Computed values

| Formula | Symmetry | System | Method | Remark | Result | experiment |
|---|---|---|---|---|---|---|
| VCoSi2 | No. 129 | - | HISS | - | calculated electronic band gap 0.00 eV | - |
| Os8AlGa | No. 85 | SL with (m, n) = (2, 2) | optPBE-vdW | - | volume 14.5 Å³/atom | - |
| Nb2W2C3 | No. 12 | - | PBEsol | - | enthalpy of formation -0.38 eV per atom | - |
| SrH2S2 | - | isolated sheet, 180°-twisted bilayer, H-on-H stacking | PET-OMAD-S+D3(BJ) (machine-learned potential) | - | interlayer binding energy E_b of the two sheets 0.118 J m-2 | - |
| BaAu2AlGa | No. 25 | SL with (m, n) = (1, 1) | r2SCAN | - | average distance between Al and its 4 nearest neighbours 2.646 Å | - |
| K2Na2PoTe | No. 99 | SL with (m, n) = (1, 1) | PBEsol | - | K_0 17 GPa | - |
| Sc2Hf4AsP | C2/m | 2 + 2 superlattice | PBEsol | - | volume 19.4 Å³/atom | - |
| TiNbC | No. 156 | SL with (m, n) = (3, 3) | HSE06 | - | volume 13.5 Å³/atom | - |
| Pb3SnS4 | No. 25 | - | PBEsol | - | volume 25.3 Å³/atom | - |
| WCrNi | No. 74 | - | SCAN | - | calculated electronic band gap 0.00 eV | - |
| ZrTiTa2V4Ge4 | No. 25 | SL with (m, n) = (2, 2) | LDA | doubtful: it includes the strain energy of another functional's geometry | enthalpy of formation -0.54 eV per atom | - |
| L10 VIr | - | - | TPSS | - | volume 13.7 Å³/atom | volume = 14.00 Å³/atom (diffraction) |
| Sr2CdSi | No. 38 | - | PET-OMAD-S (machine-learned potential) | - | K_0 32 GPa | - |
| W3Sn | No. 223 | - | optPBE-vdW | - | density of states within about 0.4 eV of the Fermi energy 0.545 states/eV per atom | - |
| IrFe2Co2Ni | No. 4 | SL with (m, n) = (2, 2) | r2SCAN | - | density of states within about 0.4 eV of the Fermi energy 0.856 states/eV per atom; spin polarisation near the Fermi level -48.03 %; maximum site-projected spin moment 2.874 Bohr magnetons | - |
| Zr2SiGe | No. 14 | SL with (m, n) = (2, 2) | PBEsol | - | density of states within about 0.4 eV of the Fermi energy 0.306 states/eV per atom | - |
| HfTiIr2 | No. 123 | SL with (m, n) = (1, 1) | optB88-vdW | - | density of states within about 0.4 eV of the Fermi energy 0.928 states/eV per atom | - |
| MoAs2 | No. 194 | - | LDA | - | enthalpy of formation -0.16 eV per atom | - |
| TiNbCu4Al2 | No. 123 | SL with (m, n) = (1, 1) | SCAN | - | net magnetization 0.11 μB/atom | - |
| Pd4TeS | No. 187 | SL with (m, n) = (1, 1) | r2SCAN | - | ρ 9.090 g/cm^3; ⟨d_NN⟩ 2.590 Å; unit-cell parameter a 3.709 Å; unit-cell edge length c 8.973 Å; average distance between Te and its 6 nearest neighbours 2.650 Å; average distance between S and its 6 nearest neighbours 2.530 Å | - |
| Mg2Pd3Au3 | No. 11 | SL with (m, n) = (2, 2) | PBEsol | - | enthalpy of formation -0.46 eV per atom | - |
| 3R-NbSe2 | - | - | HSE06+D3(BJ) | - | volume 20.2 Å³/atom | volume = 21.62 Å³/atom (diffraction) |
| Sb2SSe2 | - | isolated sheet, two monolayers in the same orientation, selenium above selenium | MGGAC | - | E_vac − E_VBM 5.57 eV | - |
| Ba2Mg4CoPt | Amm2 | 1 + 1 superlattice | HSE06 | doubtful: it includes the strain energy of another functional's geometry | enthalpy of formation -0.28 eV per atom | - |